Simulation summary

When Pb3Sb8S15 [C2/c] is calculated with r²SCAN+rVV10, the formation energy per atom is -0.41 eV per atom. When Cs3Sr2PuO6 [C2/m] is calculated with r²SCAN+U, the formation energy per atom is -2.55 eV per atom. We ran r²SCAN+U on CoLaO3 [P-1] and found that its formation energy per atom is -2.55 eV per atom. In experiments on CoLaO3 (R-3c), the formation enthalpy is -1232 kJ/mol (powder, 298.15 K, acid solution calorimetry). We ran r²SCAN+rVV10 on ZrBa3P3 [Cmce] and found that its formation energy per atom is -1.28 eV per atom. We ran r²SCAN+U+rVV10 on RbTiSn2Cl8 [P-1] and found that its formation energy per atom is -1.58 eV per atom. When Al2Cu4CaSr [P-6m2] is calculated with r²SCAN, the formation energy per atom is -0.27 eV per atom. We ran r²SCAN on Ti3K4S14 [C2/c] and found that its formation energy per atom is -1.16 eV per atom. We ran r²SCAN on Pt6La4O19 [I23] and found that its formation energy per atom is -1.78 eV per atom. We ran r²SCAN on PdCaTe [P-6m2] and found that its formation energy per atom is -1.18 eV per atom. When WPd4Pt [P2/m] is calculated with r²SCAN, the formation energy per atom is -0.09 eV per atom. When Ba8As5Br [I-4] is calculated with r²SCAN+rVV10, the formation energy per atom is -1.54 eV per atom. We ran r²SCAN on Ti3Ga2Al [Cmmm] and found that its formation energy per atom is -0.50 eV per atom. When KCe2PaO8 [P2/m] is calculated with r²SCAN, the formation energy per atom is -3.19 eV per atom. We ran r²SCAN on Au2MgY3 [P4/mmm] and found that its formation energy per atom is -0.65 eV per atom. When KYS2O8 [P-3] is calculated with r²SCAN, the formation energy per atom is -2.25 eV per atom. When Nb3MnRu4 [Pmmm] is calculated with r²SCAN, the formation energy per atom is -0.31 eV per atom.